First-principles data

HSE06+D3 run on orthorhombic KSbS2 (Pna2_1, #33) finished: calculated band gap = 2.87 eV [measured: KSbS2 (C2/c): band gap = 1.67 eV (polycrystal, 300 K, database entry flagged as not calculated)]
DFT-HSE06 run on trigonal Mg3Bi2 finished: calculated band gap = 0.20 eV [measured: Mg3Bi2 (amorphous): optical gap = 0.26 eV (film, 85 K, as deposited, unannealed, optical absorption)]
DFT-r2SCAN run on hexagonal ScMnB4 (P6/mmm, #191) finished: calculated band gap = 0.00 eV
DFT-HSE06 run on trigonal Cu2MgS2 (P-3m1, #164) finished: calculated band gap = 2.19 eV